* MgNi₂O₃ in Immm: r2SCAN+U enthalpy of formation -1.8 eV atom⁻¹
* Ti₂CSe in P6₃/mmc: r²SCAN enthalpy of formation -1.2 eV atom⁻¹
* Pd₆Te in R3̄m: r2SCAN+rVV10 enthalpy of formation -0.1 eV atom⁻¹
* Th₂NiP₂ in P6₃/mmc: r²SCAN enthalpy of formation -1.5 eV atom⁻¹
* wurtzite-derived Zn₂PN₃: r²SCAN enthalpy of formation -0.5 eV atom⁻¹
* Sc₅Ga₃ in I4/mcm: r2SCAN+rVV10 enthalpy of formation -0.6 eV atom⁻¹ [expt.: Sc5Ga3 (P63/mcm): formation enthalpy -475 kJ/mol (give or take 0.021, by high-temperature direct synthesis calorimetry)]
* Pd4Pt5Al4 in I4/m: r²SCAN enthalpy of formation -0.8 eV atom⁻¹
* Cs4PbCl6 in R-3c: r2SCAN+rVV10 enthalpy of formation -2.1 eV atom⁻¹
* Co₂FePb in Fm3̄m: r²SCAN enthalpy of formation 0.3 eV atom⁻¹
* Mg₂₆CdSe₂₇ in Fm3̄m: r2SCANh enthalpy of formation -1.5 eV atom⁻¹
* MnIn₂₄Si₂₃O₇₂ in P312: r²SCAN enthalpy of formation -2.3 eV atom⁻¹
* silver hexathiohypodiphosphate (Ag₂PS₃) in P2₁/c: r2SCAN+rVV10 enthalpy of formation -0.3 eV atom⁻¹
* HgIn₄Te₂Se in Cm: r2SCAN+rVV10 enthalpy of formation -0.3 eV atom⁻¹
* Bi₂AsS₂ in P1̄: rev-vdW-DF2 enthalpy of formation -0.1 eV atom⁻¹
* La₁₁Rh₄In₉ in Cmmm: GGA-PBEsol enthalpy of formation -0.6 eV atom⁻¹
* TmMoO₄ in P2/c, spin polarisation off: r²SCAN enthalpy of formation -2.9 eV atom⁻¹
* Mg3N2 in Pmma: r2SCAN+rVV10 enthalpy of formation -0.9 eV atom⁻¹ [expt.: Mg3N2 (Ia-3): formation enthalpy -462 kJ/mol (298 K, Kubaschewski thermochemical tables)]
* Pb₅MgTi₂Nb₂O₁₅ in Cm: r²SCAN enthalpy of formation -2.4 eV atom⁻¹
* Co₁₅SiB₁₆ in Cm: r²SCAN enthalpy of formation -0.2 eV atom⁻¹
* PtSi3P2 in P1: r²SCAN enthalpy of formation -0.4 eV atom⁻¹
* Mg₇PdMo₁₆O₃₂ in I4̄2m: r2SCAN+U enthalpy of formation -2.1 eV atom⁻¹
* PaHfTc₂ in Fm3̄m: r²SCAN enthalpy of formation -0.4 eV atom⁻¹
* Mg₈HgCd₃S₁₂ in P1: r2SCANh enthalpy of formation -1.3 eV atom⁻¹
* SnGe₂As₃ in P3̄m1: optB86b-vdW enthalpy of formation 0.0 eV atom⁻¹